DFT results

Compound & Symmetry & Case & Method & Remark & Result & expt. \\
\hline
ZrIr2Pd & P4/mmm & - & BEEF-vdW & - & in-plane ρ0 × λ (⊥ c) 8.346 10⁻¹⁶ Ω m²; ρλ along the c-axis 10.87 10⁻¹⁶ Ω m² & - \\
Ti3InN & Pm-3m & +4.5% uniaxial strain along [001] & LDA & without LO-TO splitting & top zone-centre optical mode 657 1/cm & - \\
Cr5Ga2Zr & P-4m2, #115 & - & PBEsol & - & lowest ω_opt(Γ) (< 0 if imaginary) 125.1 1/cm & - \\
AlCu2Ti & Fm-3m, #225 & - & mBEEF & - & average volume per atom 13 Å³ per atom & volume 13.66 Å³/atom (diffraction) \\
AlBiGa4P2Sb2 & Cm, #8 & - & PET-MAD-S 1.6 (machine-learned potential) & - & transverse sound velocity vt of the polycrystalline aggregate 2.581 km s⁻¹; ΘD (elastic) 289.0 K & - \\
AlLiPdTi & F-43m, #216 & - & r²SCAN & - & formation energy from the elements -0.6 eV/atom & - \\
Br2PtS & P21/m, #11 & (100)-plane biaxial strain: +1% & LDA & without LO-TO splitting & top zone-centre optical mode 382 1/cm & - \\
Pb4Se2SnTe3 & R3m, #160 & (0001)-plane biaxial strain: -4.5%, cell clamped out of plane & MACE-MPA-0 (machine-learned potential) & - & lowest ω_opt(Γ) (< 0 if imaginary) 35.89 1/cm & - \\
MgGa4As4Se & R3m & - & PET-OMAD-S+D3(BJ) (machine-learned potential) & - & formation energy from the elements -0.4 eV/atom & - \\
VRuGe & P-6m2 & on the lattice of NbRuGe & r²SCAN & - & in-plane ρ0 × λ (⊥ c) 14.56 10⁻¹⁶ Ω m²; ρλ along the c-axis 6.233 10⁻¹⁶ Ω m² & - \\
CaCu2 & Imma & - & HSE06 & - & calculated bandgap energy 0.0 eV & - \\
Cd2HgMgSe4 & I-42m, #121 & - & r²SCAN & - & electron band mass 0.11 m₀ & - \\